Simulation summary

Compound	Symmetry	lab value	Method	Remark	Result
hexagonal AlPd2Ca	P6_3/mmc	-	r²SCAN	metallic, and in good metals electrons carry most of the heat	Pugh ratio (K/G) 1.99; longitudinal elastic wave velocity (v_l) 4.26 km/s; v_t 2.34 km/s; average sound speed v_avg 2.61 km/s; T_D 288 K; minimum lattice thermal conductivity 0.69 W m-1 K-1
SrAu	Cmcm	SrAu (P21/m): volume = 29.10 Å³/atom (diffraction)	r²SCAN	-	average volume per atom 29.5 Å³/atom